First-principles data

Q: What does r²SCAN+rVV10 give for Ag2HgSnSe4 (space group Pmn21)?
A: The volume is 27.6 Å³ per atom.
In experiments on it, the volume is 27.13 Å³/atom (diffraction).